| Crystal | Space group | System | Method | Remark | Result | expt. |
|---|---|---|---|---|---|---|
| AgTaS<sub>3</sub> | Cc, No. 9 | - | G0W0 with spin-orbit coupling | - | computed band gap 1.50 eV | - |
| BaAg<sub>4</sub>O<sub>3</sub> | Pbcm, No. 57 | - | r2SCAN+rVV10 | - | volume 17.7 Å³/atom | - |
| BaSnSb<sub>2</sub>S<sub>6</sub> | Pmn2<sub>1</sub>, No. 31 | - | r2SCAN meta-GGA | - | density 4.58 g/cm³; energy above competing phases 122 meV/atom; cohesive energy 3.53 eV/atom | - |
| MgTi<sub>3</sub>O<sub>6</sub> | R3, No. 146 | - | r2SCAN meta-GGA | - | bulk modulus 206 GPa | - |
| CaBi<sub>2</sub>O<sub>6</sub> | P-31m, No. 162 | - | G0W0 with spin-orbit coupling | - | computed band gap 2.91 eV | - |
| FeInMoO<sub>6</sub> | P2<sub>1</sub>, No. 4 | - | HSE06 hybrid DFT | - | computed band gap 2.89 eV | - |
| FePdSnGeS4 | P63mc | - | r2SCAN+rVV10 | - | computed band gap 0.00 eV | - |
| Sr<sub>4</sub>S<sub>3</sub> | I-43m, No. 217 | - | r2SCAN meta-GGA | - | formation energy -2.06 eV/atom | - |
| MnFe<sub>2</sub>In<sub>3</sub>O<sub>9</sub> | Cmcm, No. 63 | - | r2SCAN+U | - | shear modulus 74 GPa; Young's modulus 197 GPa | - |
| Y<sub>4</sub>As<sub>2</sub>Se<sub>3</sub> | P6<sub>3</sub>/mmc, No. 194 | - | r2SCAN+rVV10 | - | formation energy -1.92 eV/atom | - |
| MgTaO | Cm, No. 8 | - | r2SCAN meta-GGA | - | formation energy -1.94 eV/atom | - |
| monoclinic ZrO<sub>2</sub> | P2<sub>1</sub>/c, No. 14 | - | r2SCAN meta-GGA | - | bulk modulus 189 GPa | bulk modulus = 210 GPa (ZrO2 type, 7-coordinated) |
| SbB<sub>2</sub>O<sub>3</sub>F<sub>3</sub> | Cm, No. 8 | - | r2SCAN+rVV10 | - | magnetic moment 0.00 μB/atom | - |
| CoAl<sub>2</sub>Se<sub>4</sub> | I-4, No. 82 | - | r2SCAN+rVV10 | - | volume 23.5 Å³/atom | - |
| ordered NiSb<sub>0.25</sub>As<sub>0.75</sub> | P-3m1, No. 164 | - | GGA-PBEsol | - | shear modulus 48 GPa; Young's modulus 130 GPa | - |
| Tl<sub>2</sub>RaGeTe<sub>4</sub> | P-42<sub>1</sub>c, No. 114 | compare: mixture | PBEsol against the same mixture relaxed again | - | energy in PBEsol above the mixture of its competing phases 1 meV per atom | - |
| Bi<sub>3</sub>RhZrIr<sub>3</sub>O<sub>14</sub> | R-3m, No. 166 | - | r2SCAN meta-GGA | the magnetic order is undecided | largest atomic moment 0.09 μB; magnetisation 0.03 T; size of the spin polarisation at Fermi level 8 %; lead of parallel spins over the best other order 1.6 meV per magnetic atom | - |
| Li<sub>3</sub>Sb | Fm-3m, No. 225 | compare: structure | RPBE | - | volume in RPBE 18.23 Å³ per atom; formation energy in RPBE -0.620 eV per atom | volume = 17.64 Å³/atom (diffraction) |
| FeV2S4 | C2/m | - | r2SCAN meta-GGA | - | formation energy -1.04 eV/atom | - |
| AlTiTaN<sub>4</sub> | Pnma, No. 62 | - | r2SCAN meta-GGA | - | formation energy -1.37 eV/atom | - |
| CuIn<sub>2</sub>GeO<sub>6</sub> | Pna2<sub>1</sub>, No. 33 | - | r2SCAN meta-GGA | - | volume 12.3 Å³/atom | - |
| AlSbO<sub>4</sub> | Cmmm, No. 65 | - | diffusion Monte Carlo on cohesion (with LDA's fixed nodes, against r2SCAN) | - | correction by diffusion Monte Carlo to the cohesive energy 0.03 eV per atom | - |
| MnNbMo<sub>6</sub>S<sub>16</sub> | P-6m2, No. 187 | - | r2SCAN meta-GGA | - | bulk modulus 42 GPa | - |
| GaTi<sub>2</sub>TaO<sub>8</sub> | P2/m, No. 10 | (001) facet | r2SCAN meta-GGA | - | ionization potential 7.74 eV | - |
| ordered K<sub>0.25</sub>Na<sub>0.75</sub>O<sub>2</sub> | C2/m, No. 12 | - | r2SCANh | - | computed band gap 1.78 eV | - |
| BiWO<sub>4</sub> | P2<sub>1</sub>, No. 4 | - | r2SCAN+U | - | volume 13.8 Å³/atom | - |
| Si3BN5 | P63/mmc | - | r2SCAN meta-GGA | - | volume 9.7 Å³/atom | - |
| LiV4TlC42S8 | P1 | (001) surface | r2SCAN meta-GGA | - | surface energy 0.05 J/m2 | - |
| Fe2GeO5 | P2/m | (10-1) surface | r2SCAN meta-GGA | may be polar | surface energy 1.17 J/m2 | - |
| PmScSiO<sub>5</sub> | P-1, No. 2 | - | r2SCAN meta-GGA | 4f moments left out | magnetic moment 0.00 μB/atom | - |
| Ti<sub>5</sub>NbNi<sub>4</sub> | P4/m, No. 83 | - | r2SCAN meta-GGA | - | shear modulus 56.8 GPa; Young's modulus 153 GPa | - |
| LiAlCr<sub>4</sub>S<sub>8</sub> | F-43m, No. 216 | (310) facet | r2SCAN meta-GGA | may be polar | surface energy 0.77 J/m2 | - |